With r2SCAN meta-GGA, we obtain for AgCa3Zn (P2_1/m) an atomic volume of 29 Å3/atom. With r2SCAN meta-GGA, we obtain for Se4SnZn2 (I-4) an atomic volume of 26 Å3/atom. Calculations on Ca2Se4Sn (Cmmm) with r²SCAN+rVV10 yield an atomic volume of 28 Å3/atom. Calculations on IrOs8 (I4/mmm) with r2SCAN meta-GGA yield an atomic volume of 15 Å3/atom. Calculations on MgInF5 (C2/c) with r2SCAN meta-GGA yield an atomic volume of 14 Å3/atom. With HSE06 hybrid DFT, we obtain for GeHgNa2Te4 (I-42m) an atomic volume of 30 Å3/atom. With r²SCAN+D4, we obtain for I4O3W2 (C2/m) an atomic volume of 27 Å3/atom. With HSE06 hybrid DFT, we obtain for Ag2BiO3 (Pnn2) an atomic volume of 15 Å3/atom. In experiments on it, the volume is 15.10 Å³/atom (diffraction). With HSE06 hybrid DFT, we obtain for pyrite-type CdS2 an atomic volume of 21 Å3/atom. Calculations on Mg8In (C2/m) with r2SCAN meta-GGA yield an atomic volume of 23 Å3/atom. Calculations on Sc4BS3 (Cmmm) with r2SCAN meta-GGA yield an atomic volume of 17 Å3/atom. With r2SCAN meta-GGA, we obtain for FeLiP (P4/nmm) an atomic volume of 14 Å3/atom. With r²SCAN+rVV10, we obtain for MgCd (Pm-3m) an atomic volume of 21 Å3/atom. In experiments on MgCd (Pmma), the volume is 21.31 Å³/atom (diffraction). With r2SCAN meta-GGA, we obtain for tetragonal La4310 an atomic volume of 12 Å3/atom. In the lab, La4Ni3O10 (Cmce) shows a volume of 12.16 Å³/atom (diffraction). Calculations on Ba3O8Ta2 (I4_1/a) with r2SCAN meta-GGA yield an atomic volume of 16 Å3/atom. With r²SCAN+U, we obtain for nickel arsenate (Cmce) an atomic volume of 11 Å3/atom. When it is measured, the volume is 10.51 Å³/atom (diffraction). With HSE06 hybrid DFT, we obtain for AgGaMgTe3 (C222_1) an atomic volume of 32 Å3/atom. Calculations on Hf3Zr2Si4 (P21/c) with r2SCAN meta-GGA yield an atomic volume of 18 Å3/atom. Calculations on anticotunnite rubidium sulfide with r²SCAN+rVV10 yield an atomic volume of 34 Å3/atom. Measurements on Rb2S (Fm-3m) find a volume of 37.31 Å³/atom (diffraction). Calculations on HfTi2N2 (R-3m) with r2SCAN meta-GGA yield an atomic volume of 12 Å3/atom. With r2SCAN meta-GGA, we obtain for Cr8O21 (P1) an atomic volume of 14 Å3/atom. Calculations on As4Sr3 (Fdd2) with HSE06 hybrid DFT yield an atomic volume of 29 Å3/atom. When As4Sr3 (Fdd2) is measured, the volume is 28.30 Å³/atom (diffraction). With r2SCAN meta-GGA, we obtain for Cl3InNa (P2_1) an atomic volume of 26 Å3/atom. Calculations on YMg12 (I4/mmm) with r2SCAN meta-GGA yield an atomic volume of 24 Å3/atom. With r2SCAN meta-GGA, we obtain for NbO4Tl (C2/c) an atomic volume of 12 Å3/atom. With r²SCAN+rVV10, we obtain for HO3PTl (P2_1/c) an atomic volume of 15 Å3/atom. With r²SCANh, we obtain for bismuth dioxide (C2/c) an atomic volume of 14 Å3/atom. In experiments on it, the volume is 13.98 Å³/atom (diffraction). Calculations on La2NiZn (P2_1/m) with r2SCAN meta-GGA yield an atomic volume of 25 Å3/atom. With r²SCAN+rVV10, we obtain for HfNi5 (F-43m) an atomic volume of 12 Å3/atom. Calculations on In2MgTi (P4/mmm) with r²SCAN+rVV10 yield an atomic volume of 20 Å3/atom. Calculations on AlGeNd (I4_1md) with r2SCAN meta-GGA yield an atomic volume of 22 Å3/atom. Calculations on SbV3 (Pm-3m) with r2SCAN meta-GGA yield an atomic volume of 15 Å3/atom. Experimentally, SbV3 (Pm-3n) has a volume of 15.07 Å³/atom (diffraction).